Formula  Symmetry  Case  Theory  Remark  Result  experimental value
SrPtZn  P4/nmm  -  sX-LDA  -  density of states within about 0.2 eV of the Fermi level 0.305 states/eV per atom  -
spinel Ga₂ZnO₄  #227  -1.5% uniaxial strain along [111], other dimensions held  LC-ωPBE  -  calculated band gap 9.99 eV  -
triclinic TiZrHf₂S₄Se₄  #1  -  SCAN+rVV10  -  volume 23.1 Å³/atom  -
RuCo3  R-3m  -  GGA-PBEsol  -  lowest optical phonon at the zone centre (negative if imaginary) 108.5 cm⁻¹  -
perovskite InBiO₃  #33  +0.5% biaxial strain in the (010) plane  PET-OMat-S (machine-learned potential)  -  volume 14.7 Å³/atom  unstrained InBiO3 (Pna21): volume = 13.99 Å³/atom (diffraction)
orthorhombic In₅AsSb₄  #44  -  GGA-PBEsol  -  volume 33.3 Å³/atom  -
orthorhombic W₃HfTa₂  #65  -  MACE-MPA-0 (machine-learned potential)  -  shear modulus (Hill average) 76.00 GPa; Young's modulus (Hill average) 207.7 GPa; Poisson's ratio (Hill average) 0.366; longitudinal speed of sound in a polycrystal 4.562 km/s; transverse speed of sound in a polycrystal 2.096 km/s; elastic Debye temperature 271.0 K  -
tetragonal SnSi₂Ge₃  #119  -  GFN1-xTB (tight binding)  -  volume 24.5 Å³/atom  -
Ga2At3  I41/amd  +1.5% biaxial strain in the (110) plane, other dimensions held  GGA-PBEsol  doubtful  density of states within about 0.2 eV of the Fermi level 0.137 states/eV per atom  -
monoclinic Cu₂Au₂Ag  #12  -  GGA-PBEsol  -  formation energy -0.01 eV/atom  -
rhombohedral LaH₂Br  #166  -  r2SCAN+D3(BJ)-ATM  -  volume 18.7 Å³/atom  -
LaCuS2  P3m1  at 1 GPa  r2SCAN+D3(BJ)  without LO-TO splitting  highest zone-center phonon 337 cm-1  -
monoclinic GeSi₃O₈  #12  on the lattice of SnSi3O8  HLE17  -  calculated smallest direct gap 3.127 eV  -
orthorhombic Bi₂La₃Se  #71  on the lattice of La3Bi2Te  PET-OMAD-S (machine-learned potential)  -  lowest optical phonon at the zone centre (negative if imaginary) 44.56 cm⁻¹  -
tetragonal Sn₄SSe₂Te  #123  -  LDA  doubtful: it includes the strain energy of another functional's geometry  formation energy -0.37 eV/atom  -
B2 GaIr  -  -  PET-OMAD-S (machine-learned potential)  -  longitudinal speed of sound in a polycrystal 4.473 km/s; transverse speed of sound in a polycrystal 2.137 km/s; elastic Debye temperature 298.6 K  -